Q: What does DFT-r2SCAN give for Ba2GeTe4 (space group P21/m)?
A: The average volume per atom is 39 Å3/atom.

Q: What does r2SCAN with spin-orbit coupling, by independent particles and with the shift to HSE06's gap, at long wavelengths give for Ca4AsCl5 (space group #164) (gap: HSE06, wavelength: 589, thickness: 500)?
A: The zero-frequency IPA refractive index n(0) including spin–orbit interaction is 1.88 and the static-limit birefringence Δn(0) at the independent-particle level (SOC included) is 0.008.

Q: What does DFT-PBEsol give for TiP2 (titanium diphosphide) (space group #12)?
A: The formation energy is -0.8 eV/atom.

Task: estimate the DFT-r2SCAN result for CaGa2Ge2O8 (space group #14).
Answer: average volume per atom 14 Å3/atom

Task: estimate the DFT-r2SCAN result for Ba2ScF7 (space group #71).
Answer: high-frequency dielectric constant 2.61, frequency of the lowest-lying optical mode 84 cm^-1 and highest vibrational frequency 457 cm^-1

Experiment gives Rb3V5O14 (P31m) a volume of 15.76 Å³/atom (296 K, diffraction).
Task: estimate the DFT-r2SCAN result for Rb3V5O14 (space group P31m).
Answer: average volume per atom 16 Å3/atom

Q: What does r2SCAN+rVV10 give for ThPdIn (space group #189)?
A: The total magnetic moment per atom is 0.0 μB per atom.

Task: estimate the DFT-r2SCAN result for Lu3Y2Ge3 (space group Amm2).
Answer: calculated density 8.07 g/cm3, signed distance to the hull of all other phases (positive above) 0 meV/atom, cohesive energy 5.00 eV/atom and density of states at the Fermi energy 0.46 per eV per atom

Q: What does DFT-r2SCAN give for Mg5Ga3 (space group #140)?
A: The degree of current spin polarization (negative when minority-spin dominated) is 0.0 %.

Task: estimate the DFT-r2SCAN result for Ba3SrTi3GeO12 (space group #4).
Answer: highest longitudinal piezoelectric stress constant 9.25 C/m2, d_33,max 97.0 pC/N, g_33,max 56.4 mV m/N, maximum shear-mode piezoelectric charge coefficient 202.4 pC/N, hydrostatic piezoelectric strain constant 34.9 pC/N and max. k_t² 37.7 %

Task: estimate the a model fitted to full electron-phonon transport (PBEsol, on bands fitted to HSE06's) result for CsAgAu2S2 (space group #12).
Answer: optimal orientation-averaged p-type S²σ from a model fitted to full e-ph matrix elements 4.9 μW/(cm K²)

Experiment gives BaHgS2 (Pmc21) a density of 5.92 g/cm³ (measured density).
Task: estimate the DFT-r2SCAN result for BaHgS2 (space group #26).
Answer: calculated density 5.87 g/cm3, signed distance to the hull of all other phases (positive above) -31 meV/atom and cohesive energy 3.49 eV/atom

Task: estimate the r2SCAN+D4 result for GaAl2Se3Br2 (space group P-3m1).
Answer: calculated density 4.01 g/cm3

Q: What does r2SCAN+rVV10 give for AgAlCl5 (space group I-4)?
A: The formation energy is -1.3 eV/atom.

Q: What does DFT-r2SCAN give for Y2Pd6B (space group #123)?
A: The average volume per atom is 16 Å3/atom.

Task: estimate the DFT-r2SCAN result for ZrSiS (zirconium silicon sulfide) (space group #139).
Answer: total magnetic moment per atom 0.0 μB per atom

Task: estimate the DFT-HSE06 result for Rh2UO6 (space group #136).
Answer: theoretical minimum vertical gap between the valence and conduction bands 2.19 eV

Task: estimate the DFT-HSE06 result for LuBi2O4Cl (space group P4/mmm).
Answer: theoretical band-gap energy 2.5 eV

Q: What does the learned potential PET-OMATPES give for NaLiUO4 (space group #26)?
A: The energy above the crystal of the most stable alternative structure found, with both relaxed and evaluated by a machine-learned potential is -26 meV/atom.

Task: estimate the r2SCAN+rVV10 result for Ba2TcO4(CN) (space group Cm).
Answer: average volume per atom 16 Å3/atom

Task: estimate the DFT-HSE06 result for CsRbPb2Br6 (space group I-42m).
Answer: theoretical band-gap energy 2.5 eV

Q: What does r2SCAN+rVV10 give for KSeO2F (potassium fluoroselenite) (space group #62)?
A: The average volume per atom is 18 Å3/atom.

Task: estimate the DFT-r2SCAN result for KNaAg2Cl4 (space group #65) (remark: without LO-TO splitting).
Answer: highest Γ-point phonon frequency 229 cm^-1

Task: estimate the r2SCAN+D4 result for Cd2SeCl2 (space group #156).
Answer: average volume per atom 26 Å3/atom